DFT results

formula; space group; system; observed; theory; remark; formation energy from the elements [eV/atom]
LuTaN2; P63/mmc; -; -; r2SCAN; -; -1.74
delta-AuSn; -; -; formation enthalpy -30.1 kJ/mol (NiAs type, 298 K); RPA@r2SCAN; -; -0.12
orthorhombic NbTi; Pmmn; -; -; LDA; doubtful: it includes the strain energy of another functional's geometry; 0.05
orthorhombic PtRuV2; Pmmm; 1/1 superlattice; -; RPA@r2SCAN; -; -0.39
CoSiGe; P4/nbm; 2 + 2 superlattice; -; SevenNet-l3i5 (machine-learned potential); -; -0.25
tetragonal AuCd2Co2RhTa2; P-4m2; 2/2 superlattice; -; PBEsol; -; -0.01
YLa3O; Pm-3m; -; -; r2SCAN; -; -1.23
LaCoIn2Bi; P4/mmm; -; -; r2SCAN; -; -0.38
orthorhombic Si2TaTi; Pmc2_1; 2/2 superlattice; -; r2SCAN; -; -0.63
tetragonal PdV5; P4/mmm; -; -; PET-OMAD-S (machine-learned potential); -; -0.10
Pb2Sn2TeSSe2; Cm; 2 + 2 superlattice; -; r2SCAN+rVV10; -; -0.50
rhombohedral O2SiV; R-3m; -; -; PBEsol; -; -1.84
BaSrFeRuO6; F-43m; 1 + 1 superlattice; -; OFR2; "not the ground state; doubtful: it includes the strain energy of another functional's geometry"; -2.00
Hf2Au2InGa; R3m; 1 + 1 superlattice; -; r2SCAN; -; -0.54
orthorhombic FeNbTa; Fmmm; -; -; r2SCAN; -; 0.08
monoclinic Br2CsF4HfRb; P2/m; 2/2 superlattice; -; PET-MAD-S 1.6+D3(BJ) (machine-learned potential); doubtful: it relaxed to a cell whose proportions differ from the given one's by over 8%; -3.17
MoWB; P4/nbm; 2 + 2 superlattice; -; HSE06; -; -0.31
trigonal ordered Ta0.5Nb0.5CrC; P3m1; -; -; PET-OMat-S (machine-learned potential); -; -0.25
trigonal ordered CuCNSe0.5S0.5; P3m1; 1/1 superlattice; -; r2SCAN; -; 0.15
antifluorite magnesium silicide; -; -; formation enthalpy -67 kJ/mol; r2SCAN; -; -0.21
tetragonal IrTi; -; -; -; TPSS; -; -0.85
trigonal CoIr4NiSi4; P-3m1; 1/1 superlattice; -; PBEsol; -; -0.61
rhombohedral FeK2O6Ru; R-3m; 2/2 superlattice; -; PBEsol; -; -1.29
Sc2VPO8; P2/c; 2 + 2 superlattice; -; r2SCAN; -; -3.19